Simulation summary

- GaSc2AlB2N6 in Cm: PBE average volume per atom 11 A^3/atom
- FeCoO4 in P2/m: PBE+D3(BJ) average volume per atom 10 A^3/atom
- ε-cobalt monosilicide: PBE average volume per atom 11 A^3/atom
- ordered Ta0.5Nb1.5Mo in P-3m1: PET-OMat-S (machine-learned potential) average volume per atom 17 A^3/atom
- antifluorite dipotassium selenide in Fm-3m: LDA average volume per atom 35 A^3/atom; vs measured: volume 37.69 Å³/atom (diffraction)
- HfTiSSe3 in C2/m: r²SCAN+D3(BJ) average volume per atom 23 A^3/atom
- anatase-type ZrO2 in I41/amd: LDA average volume per atom 14 A^3/atom; vs measured: ZrO2 (P21/c): volume 11.88 Å³/atom (diffraction)
- Zn2SeS in P3m1: PBEsol average volume per atom 21 A^3/atom
- VPtNi in C2/c: PBEsol average volume per atom 13 A^3/atom
- SnCSi22 in Amm2: PBEsol average volume per atom 19 A^3/atom
- PdNiGe2 in Pmn21: PBE average volume per atom 15 A^3/atom
- Sr2HfTiO6 in I4/m: LDA average volume per atom 12 A^3/atom
- SnPtS4 in P2/m: PBE+D3(BJ) average volume per atom 20 A^3/atom
- RbKSe3 in Cm: PBEsol average volume per atom 31 A^3/atom
- aluminium arsenide: LDA average volume per atom 23 A^3/atom; vs measured: volume 22.67 Å³/atom (diffraction)
- ordered Sn0.25Si0.75O2 in P2/m: SevenNet-0 (machine-learned potential) average volume per atom 9 A^3/atom